Computed values

Task: estimate the HSE06@PBE result for Ca3MgS4 [Pm-3m].
Answer: calculated VBM–CBM gap 3.06 eV

Q: What does PET-OMAD-S (machine-learned potential) give for Y2LuB6 [R-3m]?
A: The Hill shear modulus is 145.2 GPa, the polycrystalline Young's modulus (Hill) is 337.4 GPa, the highest zone-center phonon frequency of the computed cell is 666.5 cm⁻¹, the mixing energy relative to YB2 and LuB2 in the P6/mmm structure is 10.26 meV/atom, the Poisson's ratio from the Hill-averaged bulk and shear moduli is 0.162 and the vL (polycrystal) is 7.323 km/s.

Q: What does PBE give for Ta [Im-3m]?
A: The DOS near EF (about ±0.2 eV) is 1.353 states/eV per atom and the Fermi velocity averaged over the Fermi surface is 5.852 10⁵ m/s.

Task: estimate the PBEsol result for zincblende aluminum monophosphide (+1.6% uniaxial strain along [001]).
Answer: V/N 20.5 Å³ per atom

Task: estimate the SCAN result for BeZnS2 [P-4m2] (-3.6% uniaxial strain along [001]).
Answer: harmonic average of the effective mass of holes over crystal directions 0.453 m₀, E_strain 6.164 meV/atom and uniaxial stress (+ tensile, − compressive) -3.072 GPa

Task: estimate the EAM (force field) result for body-centered cubic columbium.
Answer: V/N 18.1 Å³ per atom
Measurements on it find a volume of 18.07 Å³/atom (diffraction).

Q: What does r2SCAN give for HfNbN [P4/nmm]?
A: The V/N is 14.1 Å³ per atom.

Task: estimate the PBE+D3(BJ) result for β-LiAl [Fd-3m] (+2% uniaxial strain along [110], other dimensions held).
Answer: DOS near EF (about ±0.2 eV) 0.169 states/eV per atom, Fermi velocity averaged over the Fermi surface 5.560 10⁵ m/s, E_strain 2.056 meV/atom and uniaxial stress (+ tensile, − compressive) 2.211 GPa